HSE06 run on Rb2KCoF6 in C2/m finished: magnitude of the largest Co magnetic moment within atomic spheres = 3.22 μ_B, magnitude of the largest F magnetic moment within atomic spheres = 0.10 μ_B
HSE06 run on PbMn(PO4)2 in C2/m finished: magnitude of the largest Mn magnetic moment within atomic spheres = 2.56 μ_B
HSE06 run on vanadyl molybdate in Cm finished: magnitude of the largest V magnetic moment within atomic spheres = 0.67 μ_B; vs experiment: VMoO5 (P4/n): ordered moment = 0.41 μB (for V, 2 K, neutron powder diffraction)
HSE06 run on NaBaMoF6 in P312 finished: magnitude of the largest Mo magnetic moment within atomic spheres = 1.76 μ_B
HSE06 run on CaCr(PO4)2 in C2/m finished: magnitude of the largest Cr magnetic moment within atomic spheres = 1.73 μ_B
HSE06 run on C10H12CuN8S2 in P21/c finished: magnitude of the largest Cu magnetic moment within atomic spheres = 0.74 μ_B
HSE06 run on C7H14MnO12 in P-1 finished: magnitude of the largest Mn magnetic moment within atomic spheres = 4.25 μ_B
HSE06 run on CsCu2PdCl8 in C2/m finished: magnitude of the largest Cu magnetic moment within atomic spheres = 0.60 μ_B, magnitude of the largest Pd magnetic moment within atomic spheres = 0.46 μ_B